Formula & Symmetry & System & Method & Remark & Result & measured \\
\hline
Sc2GaAlO6 & Cm, No. 8 & Mg on the Sc site (MgSc) (4-fold site), 12.5% Mg substitution & B3LYP & - & calculated width of the largest electronic gap close to E_F 3.051 eV; calculated HOMO-LUMO gap 1.850 eV; M_tot per cell 1 μ_B; largest on-site spin moment 0.744 μ_B & - \\
wurtzite CdS & - & Ga on the Cd site (GaCd), 1/18 substitution & r2SCAN+rVV10 & doubtful: it includes the strain energy of another functional's geometry & ΔE_sub 1.1 eV & - \\
In5GaAs3P3 & Pm & - & HSE06@PBE & - & calculated VBM–CBM gap 1.0 eV & - \\
Mo4SSeTe6 & Pm, No. 6 & Sb on the Te site (SbTe) (site 1 of 6), 8.33% Sb substitution & rev-vdW-DF2 & - & a-axis lattice constant 6.001 Å; b-axis lattice constant 3.466 Å; cell parameter along the c axis 13.56 Å; average bond length at the dopant site (3 nearest neighbors) 2.740 Å; volume change per atom -1.579 % & - \\
KLaTi2O6 & Amm2, No. 38 & P on the O site (PO) (site 1 of 3), 8.33% P substitution & GGA-PBE & - & a-axis lattice constant 8.154 Å; b-axis lattice constant 5.892 Å; cell parameter along the c axis 5.892 Å; average bond length at the dopant site (2 nearest neighbors) 2.516 Å; volume change per atom 13.72 % & - \\
LiAl3 & I4/mmm & (100) surface, 12.1 Å film & r2SCAN meta-GGA & - & density of states within about 0.2 eV of the Fermi energy 0.339 states/eV per atom & - \\
Mg3Zn5S8 & Pm, No. 6 & - & HSE06 hybrid DFT & - & calculated width of the largest electronic gap close to E_F 3.615 eV; calculated HOMO-LUMO gap 3.615 eV & - \\
Ru2P(111) surface & Fm-3m, No. 225 & 15.8 Å thick & r2SCAN meta-GGA & - & workfunction 4.7 eV & - \\
MgZn3S4(100) surface & Pmn21, No. 31 & 7.7 Å thick & PBE+D3(BJ) & - & ionization potential (IP) 6.1 eV & - \\
ilmenite-type ZnGeO3 & - & neutral interstitial Ge (Ge_i), simulation box of 40 atoms & DFT-LDA & - & calculated width of the largest electronic gap close to E_F 1.067 eV; calculated HOMO-LUMO gap 0.740 eV & - \\
Ni3Ga4 & C2/m, No. 12 & - & GGA-PBEsol & - & density of states within about 0.2 eV of the Fermi energy 0.464 states/eV per atom & - \\
BiSbTe3 & - & sheet & optB88-vdW & - & CBM depth below vacuum 4.6 eV & - \\
PbCdSSe(11-20) surface & R3m, No. 160 & 4.0 Å thick & GGA-PBEsol & - & CBM depth below vacuum 3.4 eV & - \\
NbW7C8 & Fm-3m & - & RPBE & doubtful: the cell and its end members may not have kept one structure & mixing energy relative to NbC and WC in the Fm-3m structure -6.700 meV atom⁻¹ & - \\
Ga2AlAs3(010) surface & Imm2, No. 44 & 12.1 Å thick & HSE06@PBE & - & ionization potential (IP) 5.5 eV & - \\
Ca3GeO & Imma, No. 74 & - & HSE06@PBE & - & calculated width of the largest electronic gap close to E_F 0.768 eV; calculated HOMO-LUMO gap 0.768 eV & band gap = 0.8 eV (powder, diffuse reflectance) \\
GeSiO4(100) surface & Cmmm, No. 65 & 9.2 Å thick & r2SCAN meta-GGA & - & calculated VBM–CBM gap 3.4 eV & - \\
Mg3ZnTe4 & P-43m, No. 215 & I on the Te site (ITe), 1/16 substitution & r2SCAN meta-GGA & doubtful & ΔE_sub 1.3 eV & - \\
Na6AsPS4Se4 & P1, No. 1 & - & DFT-LDA & - & harmonic mean of the directional hole effective masses 0.822 m_0 & - \\
HfSiC2 & R3m, No. 160 & neutral vacancy on the Hf sublattice (VHf), simulation box of 28 atoms & r2SCAN meta-GGA & - & average outward displacement of the defect's nearest neighbors 0.013 Å; largest displacement of a host atom 0.214 Å & - \\
ZnGeBr6 & R3, No. 146 & two-dimensional crystal, number of layers: 5 & HSE06@PBE & doubtful & ionization potential (IP) 7.8 eV & - \\
RbSrCO3F(11-20) surface & P-6m2, No. 187 & 5.3 Å thick & r2SCAN meta-GGA & - & ionization potential (IP) 5.4 eV & - \\
Ge2BiGaTe5 & P3m1 & Br substituting for Te (site 4 of 5), 5% Br & r2SCAN+rVV10 & - & a-axis lattice constant 4.139 Å; cell parameter along the c axis 17.73 Å; average bond length at the dopant site (6 nearest neighbors) 3.199 Å; volume change per atom 0.531 % & - \\
Ga3Al2As5 & R3m, No. 160 & neutral vacancy on the As sublattice (VAs) (site 3 of 5), 40-atom supercell, elemental reference states & PBEsol+D3 & doubtful: it includes the strain energy of another functional's geometry & ΔE_f 3.4 eV & - \\
CdZnSSe & R3m, No. 160 & - & Stillinger-Weber (force field) & - & cell volume per atom 24 Å³/atom & - \\
TiWTa4Al18 & Cmmm & - & EAM (force field) & - & cell volume per atom 17 Å³/atom & - \\
MoSiC2 & R3m & neutral O interstitial, 28-atom cell, from the pure elements & GGA-PBEsol & doubtful: it includes the strain energy of another functional's geometry & ΔE_f -0.6 eV & - \\
TaVN2 & P3, No. 143 & - & r2SCAN meta-GGA & - & a-axis lattice constant 5.068 Å; cell parameter along the c axis 5.564 Å & - \\
rhombohedral Al4C3 & R-3m & (10-11) surface, 8.7 Å film & GGA-PBE & - & ionization potential (IP) 4.3 eV & - \\
TaNb3N4 & P-6m2, No. 187 & neutral vacancy on the N sublattice (VN) (next to 6 Nb), 32-atom supercell, elemental reference states & GGA-PBEsol & - & ΔE_f 3.3 eV & - \\
GeSb2SeTe3 & - & neutral vacancy on the Sb sublattice (VSb) (next to 3 Se and 3 Te) in a sheet, simulation box of 28 atoms & GGA-PBEsol & - & vertical distance between the top and bottom atoms 10.52 Å; average outward displacement of the defect's nearest neighbors -0.025 Å; largest displacement of a host atom 0.423 Å & - \\
D1a WNi4(110) surface & - & 8.0 Å thick & GGA-PBEsol & - & specific surface energy 3.0 J/m² & - \\